DFT results

Crystal	Space group	Case	Method	Calculated energy gap [eV]	measured
La$_2$Te$_2$S	#166	+1.5% (0001) biaxial strain	HSE06+D3	1.8	-
red lead	#55	+1% (001) biaxial strain	HSE12s	2.1	Pb3O4 (P42/mbc): band gap 2.1 eV (n-type)
SrPd2In	R-3m	-	PBEsol	0.0	-
RhCu$_3$	#139	applied [100]–[001] shear of +3.6%	LDA	0.0	-
Nb7Ni	R-3m	-	HSEsol	0.0	-
Cs$_2$HgSe$_2$	#12	+2.4% (001) biaxial strain	HSE06	2.5	Cs2HgSe2 (Pbam): optical gap 3.0 eV (at an unstated temperature, by diffuse reflectance, on a powder)
post-aragonite calcium carbonate	-	pressurized to 8 GPa	AM05	4.3	-
barium metaniobate	#51	(001) plane strained biaxially by +2.4%, remaining dimensions unchanged	r2SCAN	2.2	unstrained BaNb2O6 (C2221): band gap 3.77 eV (powder, diffuse reflectance)